Relaxed structures from a DFT study of Al on Si's site in Si3N4 (P63/m); neutral

They can include metastable forms, forms that only their symmetry keeps from distorting, and reference structures, such as a clean host or a free molecule. Many lattices were held, and may come from another functional.

A supercell with the defect (1 Al, 48 N and 35 Si atoms, net moment 1 μB), relaxed in r2SCAN:
84
Lattice="3.8027 -6.5864 5.8111 -7.6053 0 5.8111 -3.8027 -6.5864 -5.8111" pbc="T T T"
N -2.797 -8.751 -2.176
N -6.228 -6.402 -2.163
N -2.415 -4.607 -2.184
N -1.081 -11.018 -0.811
Si -3.599 -9.275 -0.727
N -5.183 -8.564 -0.721
N -8.994 -6.806 -0.732
N -1.428 -6.774 -0.726
Si -6.216 -5.438 -0.726
Si -1.589 -5.045 -0.731
N -4.807 -4.423 -0.708
N -1.384 -1.964 -0.737
Al -0.233 -10.562 0.728
N -7.603 -8.782 0.749
N -2.793 -8.761 0.729
N 0.008 -8.693 0.727
Si -6.012 -8.105 0.732
Si -8.985 -7.736 0.729
Si -1.433 -7.699 0.728
N -6.189 -6.383 0.733
N -2.416 -4.602 0.729
Si -4.006 -3.916 0.73
N -3.803 -2.198 0.7
Si -2.214 -1.507 0.722
Si -2.44 -12.027 2.197
Si -5.409 -11.663 2.18
N -3.825 -10.986 2.172
Si -3.598 -9.279 2.183
N -5.184 -8.561 2.188
N -8.99 -6.806 2.195
N -1.432 -6.775 2.182
Si -6.213 -5.432 2.181
Si 1.387 -5.412 2.181
Si -9.179 -5.074 2.17
Si -1.588 -5.047 2.183
N -7.585 -4.392 2.199
N -4.81 -4.415 2.179
N 0.003 -4.378 2.18
Si -7.385 -2.682 2.18
Si 0.205 -2.66 2.178
N -1.383 -1.967 2.176
N -1.079 -11.024 2.265
N -6.228 -11.212 3.635
Si -7.824 -10.53 3.638
Si -0.222 -10.537 3.631
N -2.795 -8.757 3.63
N -0.009 -8.794 3.564
Si -6.001 -8.098 3.644
Si 1.591 -8.103 3.617
Si -9 -7.74 3.644
Si -1.399 -7.74 3.623
N -6.188 -6.378 3.639
N 1.366 -6.394 3.609
N -2.429 -4.616 3.633
Si -4.01 -3.913 3.627
N -6.588 -2.169 3.632
N -3.803 -2.204 3.621
Si -2.216 -1.525 3.636
Si -5.179 -1.158 3.629
N -7.604 -8.786 3.714
Si -5.379 -11.665 5.093
N -3.784 -10.98 5.067
Si -3.584 -9.272 5.086
N -5.163 -8.546 5.091
N -1.414 -6.801 5.077
Si -6.217 -5.41 5.08
Si 1.363 -5.437 5.067
Si -1.603 -5.075 5.086
N -7.601 -4.379 5.089
N -4.82 -4.393 5.076
N -0.022 -4.398 5.084
Si -7.397 -2.661 5.082
N -6.155 -11.238 6.538
N -2.78 -8.769 6.537
Si -5.965 -8.054 6.537
Si -1.383 -7.745 6.533
N 1.39 -6.379 6.535
N -6.162 -6.344 6.534
N -2.442 -4.634 6.535
Si -4.012 -3.912 6.532
N -6.594 -2.159 6.537
N -5.165 -8.546 7.985
N -1.413 -6.801 7.985
N -4.818 -4.395 7.978

A supercell with the defect (1 Al, 120 N and 89 Si atoms, net moment 1 μB), relaxed in r2SCAN:
210
Lattice="0 -13.1728 0 -11.408 -6.5864 0 0 0 -14.5277" pbc="T T T"
N -9.959 -17.817 -13.801
N -6.582 -15.356 -13.801
N -3.803 -15.367 -13.801
N -11.397 -15.275 -13.801
Si -9.771 -14.641 -13.801
Si -5.185 -14.33 -13.801
N -2.412 -12.962 -13.801
N -9.965 -12.928 -13.801
N -6.249 -11.215 -13.801
Al -0.235 -10.553 -13.801
Si -7.819 -10.49 -13.801
N -7.603 -8.779 -13.801
N -2.787 -8.763 -13.801
N -10.392 -8.749 -13.801
Si -6.012 -8.105 -13.801
Si -8.982 -7.734 -13.801
Si -1.425 -7.701 -13.801
N -6.189 -6.381 -13.801
N -2.422 -4.603 -13.801
Si -4.011 -3.909 -13.801
Si -2.215 -1.506 -13.801
Si -9.183 -18.247 -12.358
N -8.965 -15.126 -12.351
Si -7.385 -15.856 -12.347
N -5.223 -13.384 -12.348
Si -10.021 -11.995 -12.344
Si -2.439 -12.023 -12.33
Si -5.411 -11.66 -12.349
N -8.625 -10.978 -12.342
N -3.827 -10.983 -12.349
N -1.08 -11.017 -12.261
Si -3.597 -9.274 -12.347
Si -11.2 -9.244 -12.348
N -5.178 -8.558 -12.348
N -8.995 -6.801 -12.338
N -1.43 -6.774 -12.344
Si -6.215 -5.434 -12.346
Si -1.592 -5.046 -12.346
N -7.587 -4.393 -12.329
N -4.811 -4.418 -12.349
N 0.001 -4.378 -12.347
N -1.38 -1.963 -12.346
N -0.002 -8.785 -10.953
N -10.024 -17.787 -10.895
N -6.588 -15.348 -10.893
Si -9.808 -14.683 -10.904
Si -5.184 -14.329 -10.894
N -10.001 -12.961 -10.899
N -2.434 -12.985 -10.878
N -6.237 -11.21 -10.892
Si -7.813 -10.494 -10.889
Si -0.22 -10.532 -10.895
N -10.39 -8.758 -10.892
N -7.6 -8.783 -10.884
N -2.794 -8.756 -10.894
Si -6.01 -8.107 -10.894
Si -8.981 -7.744 -10.892
Si -1.398 -7.739 -10.902
N -6.187 -6.383 -10.893
N -2.425 -4.611 -10.89
Si -4.015 -3.916 -10.894
N -3.809 -2.204 -10.895
Si -2.221 -1.524 -10.891
Si -9.195 -18.242 -9.445
Si -7.396 -15.851 -9.444
N -8.984 -15.142 -9.449
N -5.216 -13.381 -9.44
Si -10.026 -12.015 -9.441
Si -2.423 -12.021 -9.44
Si -5.394 -11.656 -9.442
N -8.624 -10.998 -9.44
N -3.803 -10.977 -9.441
N -1.015 -11.002 -9.424
Si -11.199 -9.259 -9.442
Si -3.596 -9.262 -9.441
N -5.178 -8.559 -9.44
N -9.012 -6.794 -9.439
N -1.404 -6.796 -9.446
Si -6.223 -5.434 -9.442
Si -1.589 -5.067 -9.442
N -7.603 -4.393 -9.438
N -4.82 -4.416 -9.441
N 0.001 -4.391 -9.442
N -1.378 -1.975 -9.441
N -10.026 -17.789 -7.988
N -11.406 -15.371 -8.006
N -6.592 -15.347 -7.99
Si -9.814 -14.691 -7.992
Si -5.186 -14.33 -7.99
N -9.998 -12.968 -7.991
N -2.393 -12.969 -7.986
N -6.23 -11.205 -7.989
Si -7.814 -10.5 -7.988
Si -0.203 -10.507 -7.986
N -10.391 -8.763 -7.989
N -7.606 -8.785 -7.987
N -2.786 -8.761 -7.989
Si -6.015 -8.108 -7.989
Si -8.987 -7.744 -7.989
Si -1.383 -7.745 -7.992
N -6.194 -6.384 -7.989
N -2.428 -4.624 -7.989
Si -4.012 -3.915 -7.99
N -3.804 -2.198 -7.989
Si -2.213 -1.52 -7.989
Si -9.191 -18.244 -6.537
Si -7.396 -15.85 -6.537
N -8.983 -15.144 -6.537
N -5.213 -13.381 -6.537
Si -10.025 -12.018 -6.537
Si -2.418 -12.018 -6.537
Si -5.393 -11.656 -6.537
N -8.623 -11.001 -6.537
N -3.801 -10.978 -6.537
N -1.015 -10.996 -6.537
Si -11.2 -9.262 -6.537
Si -3.594 -9.262 -6.537
N -5.178 -8.558 -6.537
N -9.014 -6.795 -6.537
N -1.403 -6.798 -6.537
Si -6.221 -5.434 -6.537
Si -1.59 -5.072 -6.537
N -7.601 -4.393 -6.538
N -4.819 -4.414 -6.537
N 0.001 -4.393 -6.537
N -1.377 -1.974 -6.537
N -10.026 -17.789 -5.087
N -11.406 -15.371 -5.069
N -6.592 -15.347 -5.085
Si -9.814 -14.691 -5.082
Si -5.186 -14.33 -5.085
N -9.998 -12.968 -5.084
N -2.393 -12.969 -5.089
N -6.23 -11.205 -5.085
Si -7.814 -10.5 -5.086
Si -0.203 -10.507 -5.088
N -10.391 -8.763 -5.085
N -7.606 -8.785 -5.087
N -2.786 -8.761 -5.085
Si -6.015 -8.108 -5.085
Si -8.987 -7.744 -5.085
Si -1.384 -7.745 -5.083
N -6.194 -6.384 -5.086
N -2.428 -4.624 -5.085
Si -4.012 -3.915 -5.085
N -3.804 -2.198 -5.085
Si -2.213 -1.52 -5.086
N -1.014 -11.002 -3.65
Si -9.195 -18.242 -3.629
Si -7.396 -15.851 -3.631
N -8.984 -15.142 -3.626
N -5.216 -13.381 -3.634
Si -10.026 -12.015 -3.633
Si -2.422 -12.021 -3.635
Si -5.394 -11.656 -3.632
N -8.624 -10.998 -3.635
N -3.803 -10.977 -3.633
Si -11.2 -9.259 -3.632
Si -3.596 -9.262 -3.633
N -5.179 -8.559 -3.634
N -9.012 -6.794 -3.636
N -1.404 -6.796 -3.628
Si -6.223 -5.434 -3.633
Si -1.589 -5.068 -3.633
N -7.603 -4.393 -3.637
N -4.82 -4.416 -3.634
N 0.001 -4.391 -3.633
N -1.378 -1.975 -3.634
N -10.024 -17.787 -2.179
N -6.588 -15.348 -2.182
Si -9.808 -14.684 -2.17
Si -5.185 -14.329 -2.181
N -10.001 -12.961 -2.175
N -2.434 -12.985 -2.197
N -6.237 -11.21 -2.182
Si -7.813 -10.494 -2.185
Si -0.22 -10.532 -2.18
N -10.39 -8.758 -2.182
N -7.6 -8.783 -2.19
N -2.794 -8.756 -2.18
Si -6.01 -8.107 -2.18
Si -8.982 -7.744 -2.183
Si -1.398 -7.739 -2.172
N -6.187 -6.383 -2.181
N -2.425 -4.611 -2.184
Si -4.015 -3.916 -2.181
N -3.809 -2.204 -2.18
Si -2.221 -1.524 -2.184
N -0.002 -8.785 -2.122
N -1.08 -11.017 -0.814
Si -9.183 -18.247 -0.717
Si -7.385 -15.856 -0.727
N -8.966 -15.126 -0.723
N -5.223 -13.384 -0.727
Si -10.021 -11.995 -0.73
Si -2.439 -12.023 -0.745
Si -5.411 -11.66 -0.725
N -8.625 -10.978 -0.733
N -3.827 -10.983 -0.725
Si -3.597 -9.274 -0.728
Si -11.2 -9.244 -0.727
N -5.178 -8.558 -0.726
N -8.995 -6.801 -0.736
N -1.429 -6.774 -0.73
Si -6.215 -5.434 -0.728
Si -1.592 -5.046 -0.729
N -7.587 -4.393 -0.745
N -4.811 -4.418 -0.725
N 0.001 -4.378 -0.727
N -1.38 -1.963 -0.728

A supercell with the defect (1 Al, 48 N and 35 Si atoms, net moment 1 μB), relaxed in HSE06:
84
Lattice="3.7991 -6.5802 5.8041 -7.5982 0 5.8041 -3.7991 -6.5802 -5.8041" pbc="T T T"
N -2.793 -8.743 -2.173
N -6.223 -6.4 -2.16
N -2.415 -4.602 -2.181
N -1.084 -11.012 -0.811
Si -3.596 -9.269 -0.727
N -5.177 -8.558 -0.72
N -8.985 -6.799 -0.731
N -1.427 -6.765 -0.724
Si -6.21 -5.435 -0.725
Si -1.589 -5.036 -0.73
N -4.804 -4.418 -0.707
N -1.383 -1.965 -0.736
Al -0.236 -10.571 0.728
N -7.596 -8.775 0.749
N -2.792 -8.753 0.728
N 0.009 -8.684 0.727
Si -6.007 -8.1 0.732
Si -8.974 -7.729 0.729
Si -1.447 -7.68 0.727
N -6.182 -6.379 0.732
N -2.415 -4.597 0.728
Si -4.005 -3.911 0.729
N -3.799 -2.197 0.699
Si -2.213 -1.51 0.721
Si -2.443 -12.02 2.196
Si -5.406 -11.652 2.178
N -3.824 -10.977 2.17
Si -3.596 -9.273 2.183
N -5.18 -8.555 2.187
N -8.979 -6.8 2.194
N -1.432 -6.767 2.18
Si -6.207 -5.43 2.179
Si 1.385 -5.406 2.181
Si -9.168 -5.07 2.17
Si -1.586 -5.038 2.181
N -7.576 -4.39 2.198
N -4.807 -4.412 2.177
N 0.003 -4.373 2.178
Si -7.373 -2.682 2.179
Si 0.207 -2.658 2.175
N -1.38 -1.968 2.174
N -1.082 -11.017 2.264
N -0.009 -8.787 3.538
N -6.224 -11.201 3.632
Si -7.818 -10.517 3.636
Si -0.224 -10.525 3.625
N -2.79 -8.749 3.626
Si -5.998 -8.093 3.641
Si 1.587 -8.099 3.612
Si -8.988 -7.734 3.642
Si -1.394 -7.734 3.618
N -6.182 -6.374 3.635
N 1.363 -6.391 3.605
N -2.429 -4.612 3.629
Si -4.008 -3.909 3.623
N -6.579 -2.167 3.628
N -3.799 -2.203 3.617
Si -2.214 -1.527 3.632
Si -5.171 -1.157 3.625
N -7.596 -8.778 3.732
Si -5.371 -11.654 5.087
N -3.779 -10.971 5.061
Si -3.575 -9.266 5.08
N -5.155 -8.538 5.085
N -1.411 -6.796 5.071
Si -6.213 -5.404 5.073
Si 1.357 -5.436 5.061
Si -1.603 -5.07 5.08
N -7.595 -4.374 5.083
N -4.817 -4.39 5.071
N -0.023 -4.396 5.079
Si -7.389 -2.658 5.077
N -6.148 -11.228 6.531
N -2.775 -8.761 6.53
Si -5.94 -8.039 6.53
Si -1.378 -7.738 6.526
N 1.388 -6.376 6.528
N -6.154 -6.337 6.527
N -2.442 -4.631 6.527
Si -4.01 -3.907 6.525
N -6.587 -2.156 6.529
N -5.156 -8.538 7.976
N -1.411 -6.794 7.975
N -4.814 -4.389 7.97

A supercell with the defect (1 Al, 48 N and 35 Si atoms, net moment 1 μB), relaxed in PBEsol:
84
Lattice="3.8129 -6.6042 5.8211 -7.6259 0 5.8211 -3.8129 -6.6042 -5.8211" pbc="T T T"
N -2.791 -8.772 -2.181
N -6.252 -6.432 -2.166
N -2.429 -4.607 -2.186
N -1.094 -11.047 -0.813
Si -3.589 -9.298 -0.725
N -5.186 -8.597 -0.723
N -9.017 -6.811 -0.734
N -1.426 -6.784 -0.73
Si -6.241 -5.464 -0.725
Si -1.601 -5.055 -0.732
N -4.831 -4.444 -0.703
N -1.377 -1.978 -0.734
Al -0.25 -10.556 0.73
N -7.624 -8.806 0.741
N -2.783 -8.783 0.729
N 0.008 -8.717 0.73
Si -6.02 -8.139 0.733
Si -9.002 -7.745 0.729
Si -1.399 -7.726 0.729
N -6.216 -6.413 0.735
N -2.428 -4.606 0.731
Si -4.029 -3.929 0.734
N -3.813 -2.205 0.714
Si -2.213 -1.523 0.725
Si -2.449 -12.069 2.202
Si -5.429 -11.682 2.184
N -3.834 -11.016 2.174
Si -3.589 -9.301 2.184
N -5.186 -8.593 2.189
N -9.014 -6.81 2.196
N -1.43 -6.786 2.188
Si -6.239 -5.459 2.187
Si 1.385 -5.445 2.183
Si -9.214 -5.073 2.173
Si -1.598 -5.058 2.188
N -7.607 -4.404 2.205
N -4.835 -4.434 2.185
N 0.004 -4.393 2.186
Si -7.399 -2.686 2.184
Si 0.22 -2.67 2.183
N -1.377 -1.983 2.182
N -1.09 -11.054 2.272
N -6.253 -11.231 3.64
Si -7.858 -10.552 3.64
Si -0.236 -10.56 3.644
N -2.789 -8.778 3.637
N -0.01 -8.82 3.615
Si -6.015 -8.138 3.647
Si 1.596 -8.143 3.627
Si -9.011 -7.751 3.648
Si -1.389 -7.753 3.632
N -6.212 -6.409 3.645
N 1.364 -6.425 3.618
N -2.441 -4.618 3.641
Si -4.033 -3.925 3.634
N -6.593 -2.175 3.638
N -3.813 -2.211 3.628
Si -2.214 -1.542 3.644
Si -5.186 -1.15 3.635
N -7.624 -8.811 3.677
Si -5.403 -11.682 5.102
N -3.796 -11.009 5.073
Si -3.586 -9.293 5.093
N -5.174 -8.58 5.099
N -1.415 -6.807 5.09
Si 1.365 -5.462 5.076
Si -6.24 -5.443 5.091
Si -1.612 -5.077 5.096
N -7.621 -4.393 5.099
N -4.846 -4.41 5.084
N -0.02 -4.41 5.095
Si -7.404 -2.67 5.092
N -6.185 -11.253 6.549
N -2.777 -8.791 6.549
Si -6.008 -8.106 6.548
Si -1.381 -7.756 6.546
N -6.182 -6.377 6.545
N 1.391 -6.407 6.548
N -2.455 -4.634 6.547
Si -4.037 -3.923 6.542
N -6.598 -2.166 6.549
N -5.176 -8.58 8.001
N -1.414 -6.807 7.999
N -4.844 -4.413 7.989
